Formula  Symmetry  System  Method  Remark  Result  measured
Ag1 Ga10 La2  C2/m  -  PET-OMAD-S (machine-learned potential)  -  volume 20.0 Å³ per atom  -
Te4 V1 Zr2(1 1 0) surface  C2/m  film thickness 11.2 Å  PBEsol+DMFT  -  largest lasting moment of a d shell in the paramagnet 3.139 μB; largest instantaneous moment of a d shell 3.309 μB  -
Ba1 I1 O6 Tl1  P312  N substituting for O, 1 out of 18  r2SCAN meta-GGA  -  net spin moment of the cell 1 μB; largest spin moment on one atom 0.774 μB  -
Zn2InPN4  Pmn21  Cd substituting for In, 1 in 4  HSE06 hybrid DFT  -  computed widest gap near the Fermi level 2.755 eV; computed gap between filled and empty levels 0.000 eV  -
Ba3SiO5  I4/mcm  Bi substituting for Ba (10-fold site), 1 in 12  r²SCAN+D3(BJ)-ATM  doubtful: it includes the strain energy of another functional's geometry  substitution energy 5.86 eV  -
In7 P5 Sb2  P1  neutral H at an interstitial site, 28-atom simulation cell  r²SCAN-L  -  computed widest gap near the Fermi level 0.209 eV; computed gap between filled and empty levels 0.000 eV  -
Cs2Zn3S4  Ibam  neutral Cs vacancy, 36-atom cell, from the pure elements  DFT-LDA  doubtful: it includes the strain energy of another functional's geometry  defect formation energy 3.51 eV  -
La1 Se1 Te1 Tl1  R3m  S substituting for Te, 25% S doping  HSE06 hybrid DFT  -  computed widest gap near the Fermi level 2.034 eV; computed gap between filled and empty levels 2.034 eV  -
Ti5AuIn4  P4/mmm  neutral In vacancy (site 1 of 2), 40-atom cell, from the pure elements  DFT (PBEsol)  -  defect formation energy 2.54 eV  -
Cu1 Mg4 Y1  Cmmm  Cd substituting for Mg (site 2 of 6), 1 out of 32  DFT (PBEsol)  -  substitution energy -0.30 eV  -
Al4 Co2 Pt1 Ru1  Cmmm  neutral antisite Al on the Ru sublattice, 32-atom simulation cell  PBEsol+DMFT  -  largest lasting moment of a d shell in the paramagnet 0.270 μB; largest instantaneous moment of a d shell 1.357 μB  -
O2 Sn1  P-3m1  -  DFT-LDA  -  mean electron mass 0.27 electron masses  O2 Sn1 (P42/mnm): electron mass = 0.3 m_e (density-of-states)
Mg1 Sc1 Zr1  P4/nmm  -  PET-OMat-S (machine-learned potential)  -  volume 23.3 Å³ per atom  -
Mo1 S1 Se7 W3  Cm  neutral missing W atom (next to 6 Se), 24-atom simulation cell  SCAN  -  computed widest gap near the Fermi level 0.221 eV; computed gap between filled and empty levels 0.000 eV  -
Ca4 Pt3  R-3m  neutral missing Ca atom (5-fold site), 28-atom simulation cell  r2SCAN meta-GGA  -  density of states within about 0.4 eV of the Fermi level 0.319 states/eV per atom  -
Nb2 W1(0 0 1) surface  I4/mmm  film thickness 4.9 Å  r2SCAN meta-GGA  -  surface energy 2.57 J/m²  -
Au1 Ba1 Ge2  Cmcm  -  r2SCAN meta-GGA  -  lattice constant a 4.809 Å; lattice constant b 18.36 Å; lattice constant c 4.476 Å; density 8.062 g/cm³; mean distance to the nearest neighbour 2.811 Å; shortest distance between two atoms 2.603 Å  -
Hf3 O1(11-20) surface  P6₃22  film thickness 13.8 Å  HSE06 hybrid DFT  -  computed band gap 0.00 eV  -
Cd1 Hg4 Te7 Zn2  Imm2  Sb substituting for Te (site 3 of 7), 1 out of 14  HSE06 hybrid DFT  -  computed widest gap near the Fermi level 0.372 eV; computed gap between filled and empty levels 0.000 eV  -
Ga1 In2 N3  P31m  neutral missing Ga atom, 36-atom simulation cell  DFT (PBEsol)  doubtful: the moment doesn't fit the electron count, so bands are partly filled on this k-mesh  reflectance at 589 nm 19.03 %; refractive index at 589 nm 2.385; extinction coefficient at 589 nm 0.569; refractive index at 193 nm 2.129; extinction coefficient at 193 nm 1.194  -
Ti2Pt3Zn2  R-3m  -  SevenNet-0 (machine-learned potential)  -  bulk modulus 122 GPa  -
Br1 Cs1 O4  I4₁/amd  -  HSE06 hybrid DFT  -  lattice constant a 5.830 Å; lattice constant c 15.01 Å  a = 5.751, c = 14.821 Å (diffraction)
Sr2Zn7In  P-4m2  neutral Zn vacancy (site 1 of 5), 30-atom cell, from the pure elements  HSE06 hybrid DFT  doubtful: it includes the strain energy of another functional's geometry  defect formation energy 0.83 eV  -
α-Gd₂NCl₃  -  neutral missing Cl atom (4-fold site), 24-atom supercell, elemental reference states  r2SCAN meta-GGA  doubtful: it includes the strain energy of another functional's geometry  defect formation energy 4.65 eV  -